First-principles data

* tetragonal AgMn₂Ta₃ (P4/mmm): DFT-PBEsol bulk modulus 211 GPa
* trigonal Bi₂UO₆ (P3̄m1): DFT (LDA) calculated smallest direct gap 1.728 eV
* tetragonal Ru₅AgCo₄ (P4/mmm), on the lattice of Co4AgAl5: DFT-HSE06 net magnetic moment μ 1.9 μ_B/atom
* FeCu (P4/mmm): DFT-PBEsol calculated energy band gap 0.0 eV
* rutile-type TaO₂, -1.2% biaxial strain in the (110) plane: r2SCAN-L calculated energy band gap 0.0 eV; vs expt.: TaO2 (P42/mnm): band gap = 0.3 eV (film, spectroscopic ellipsometry)
* tetragonal LaVO4 (I41/amd), -1% uniaxial strain along [100]: DFT-PBEsol (remark: doubtful) hole effective mass (harmonic mean over directions) 1.450 m_0
* baddeleyite TiO₂, +1% uniaxial strain along [010]: GLLB-SC hole effective mass (harmonic mean over directions) 1.167 m_0; vs expt.: unstrained TiO2 (anatase, I41/amd): hole mass = 0.8 m_e
* Be4CdSe2Te3 (R3m): SG4 hole effective mass (harmonic mean over directions) 0.310 m_0
* TiSeS (P-4m2): HSE06+D3(BJ) calculated smallest direct gap 1.991 eV
* TiPdAu6 (C2/m): SevenNet-0 (machine-learned potential) E_f -0.2 eV/atom
* cubic InFe₄Ti (F4̄3m), +1.6% biaxial strain in the (111) plane: DFT (LDA) (remark: doubtful) strain-induced change in total energy 6.903 meV/atom, mean in-plane stress (negative in compression) 5.541 GPa
* tetragonal GaBN₂ (P4̄m2), +2% uniaxial strain along [110]: DFT-PBEsol V/N 8 Å3/atom